Simulation summary

Crystal  Symmetry  Case  Method  Remark  Result  expt.
trigonal Al1 Co8 Mo2 Ti1  No. 156  -  EAM (force field)  -  second-order elastic constant C44 40.00 GPa  -
rhombohedral ordered Ge2.5Si0.5C  No. 160  biaxial ε∥ = +2%, (0001) plane  AM05  -  D(E) averaged from about 0.2 eV below to about 0.2 eV above EF 0.059 states/eV per atom; strain energy 7.605 meV/atom; average in-plane stress (tensile positive) 3.578 GPa  -
rhombohedral lutetium oxyfluoride  No. 166  -  PET-OMat-S (machine-learned potential)  -  V/N 12.4 Å3/atom  -
HfGeO4  I-4m2  -  MACE-MPA-0 (machine-learned potential)  -  polycrystalline shear modulus in the Voigt-Reuss-Hill approximation 62.72 GPa; Young's modulus E in the Hill approximation 167.3 GPa; second-order elastic constant C11 279.1 GPa; second-order elastic constant C12 93.26 GPa; second-order elastic constant C13 128.4 GPa; second-order elastic constant C33 254.1 GPa  -
rhombohedral Al1 In1 O6 Sc2  No. 146  ordered R3 structure with 54% unlike-atom pairs  DFT-PBE  -  V/N 11.4 Å3/atom  -
rhombohedral Ge1 Mg2 O6 Sn1  No. 146  under +1.5% shear between [0001] and [11-20]  RPBE+D3  -  calculated smallest direct gap 3.208 eV  -
B4N3As  Cm  -  DFT-r2SCAN  -  V/N 7.7 Å3/atom  -
tetragonal Hf1 N7 Ti6  No. 139  biaxial ε∥ = +2%, (001) plane  GFN1-xTB (tight binding)  -  V/N 9.5 Å3/atom  -
Hf2NbO6  P-3m1  -  SevenNet-l3i5 (machine-learned potential)  -  second-order elastic constant C44 148.6 GPa; Voigt-Reuss-Hill Poisson ratio ν_VRH 0.333; isotropic aggregate VP 6.443 km s⁻¹; polycrystalline transverse sound velocity 3.221 km s⁻¹; elastic Debye temperature θD 486.2 K  -
tetragonal Ba2 Ca1 S6 W1  No. 87  -  DFT-PBE  -  calculated band gap 0.35 eV  -
B20 RuGe  -  -  MACE-MPA-0 (machine-learned potential)  -  ΔHf -0.29 eV atom⁻¹  -
Sr2TiZrO6  P4/mmm  -  DFT-PBEsol  doubtful  me* 0.58 m0  -
tetragonal Pb1 Se1 Sn1 Te1  No. 123  biaxial ε∥ = -3%, (001) plane  DFT-PBE  -  V/N 30.1 Å3/atom  -
Au6CSi2  P-62m  at 16 GPa  DFT-PBEsol  -  cell length a 7.319 Å; cell parameter along the c axis 2.781 Å; crystallographic density Dx 16.09 g/cm³; nearest-neighbor distance averaged over all atoms 2.447 Å; distance from carbon to the closest atom in its first coordination shell 2.259 Å; longest center-to-vertex distance in the C coordination polyhedron 2.259 Å  -
monoclinic Cu3 Ni2  No. 12  biaxial ε∥ = +1.5%, (100) plane  DFT-PBE  -  V/N 11.6 Å3/atom  -
orthorhombic silicon dioxide  No. 20  -  HSE06@PBE  -  calculated band gap 7.52 eV  SiO2 (amorphous, fused silica): band gap = 9.0 eV (298 K)
monoclinic Co5 Ho18 Sn4  No. 6  -  DFT-PBE  -  ΔHf -0.35 eV atom⁻¹  -
hexagonal C2 Cd1 Sn1 Ti4  No. 187  biaxial ε∥ = +1.2%, (0001) plane  DFT (LDA)  -  D(E) averaged from about 0.2 eV below to about 0.2 eV above EF 0.419 states/eV per atom; strain energy 3.589 meV/atom; average in-plane stress (tensile positive) 4.067 GPa  -
wurtzite cadmium selenide  -  -  DFT-PBE  -  V/N 30.0 Å3/atom  volume = 28.05 Å³/atom (diffraction)
trigonal tellurium  No. 154  biaxial ε∥ = -1.6%, (0001) plane  PET-MAD-S 1.6+D3(BJ) (machine-learned potential)  without LO-TO splitting  highest phonon wavenumber at q = 0 (without LO–TO splitting) 134 cm-1  unstrained Te (P3221): highest zone-centre phonon = 141 cm⁻¹ (Raman at room temperature)
cubic Ge1 In1  No. 221  -  DFT-PBEsol  without LO-TO splitting  highest phonon wavenumber at q = 0 (without LO–TO splitting) 103 cm-1  -
W4SSe7  Pm  +3.6% shear strain between [010] and [001]  DFT (LDA)  -  calculated band gap 0.78 eV  -
trigonal ordered GaSe0.5S0.5  No. 164  -  PBE+D3(BJ)  -  second-order elastic constant C33 38.17 GPa; second-order elastic constant C44 9.52 GPa; Voigt-Reuss-Hill Poisson ratio ν_VRH 0.243  -
rock-salt sodium bromide  No. 225  biaxial ε∥ = -2.4%, (001) plane  DFT-PBEsol  -  hole effective mass (harmonic mean over directions) 0.920 m0; strain energy 5.389 meV/atom; average in-plane stress (tensile positive) -1.457 GPa  -